Computed values

According to r2SCANh+SOC, ThO$_{2}$ in Fm$\bar{3}$m has a calculated min. direct gap of 5.886 eV. As measured, it has a band gap of 5.4 eV (fluorite (cubic), single crystal, spectroscopic ellipsometry).